1. platinum palladium silicide PtPdSi2 (Cc), +3% isotropic strain within the (010) plane: PBE volume 15.7 Å³ per atom
2. cubic AlLaO3, +4.5% isotropic strain within the (111) plane: PBE volume 11.9 Å³ per atom [experiment: unstrained AlLaO3 (Pm-3m): volume 11.11 Å³/atom (diffraction)]
3. MnP-type NiSi, +2.4% isotropic strain within the (001) plane: PBE volume 12.5 Å³ per atom [experiment: unstrained NiSi (Pnma): volume 12.09 Å³/atom (diffraction)]
4. chromium boride CrB4 (Immm), +3% isotropic strain within the (010) plane: PBEsol volume 7.7 Å³ per atom [experiment: unstrained CrB4 (Immm): volume 7.48 Å³/atom (293 K, diffraction)]
5. fluorite TiO2: MACE-MPA-0 (machine-learned potential) volume 9.4 Å³ per atom [experiment: TiO2 (P42/mnm): volume 10.39 Å³/atom (300 K, diffraction)]
6. zinc tin nitride ZnSnN2 (F-43m): PET-OMAD-S (machine-learned potential) volume 13.5 Å³ per atom
7. tantalum niobium molybdenum carbide Ta2NbMoC4 (R3m): PBE volume 11.0 Å³ per atom
8. lead mercury sulfide PbHg4S5 (Imm2), +1% isotropic strain within the (100) plane: PET-OMat-S (machine-learned potential) volume 28.9 Å³ per atom
9. zirconium carbide ZrC12 (Fm-3m): PET-OMat-S (machine-learned potential) volume 7.3 Å³ per atom
10. ordered In0.5Ga0.5P (P3m1), P3m1 atomic arrangement with 50% mixed pairs: LDA volume 22.1 Å³ per atom
11. h-BN, +2% isotropic strain within the (0001) plane: rev-vdW-DF2 volume 9.3 Å³ per atom [experiment: unstrained BN (P63/mmc): volume 9.04 Å³/atom (diffraction)]
12. B2NP (P3m1): LDA volume 8.5 Å³ per atom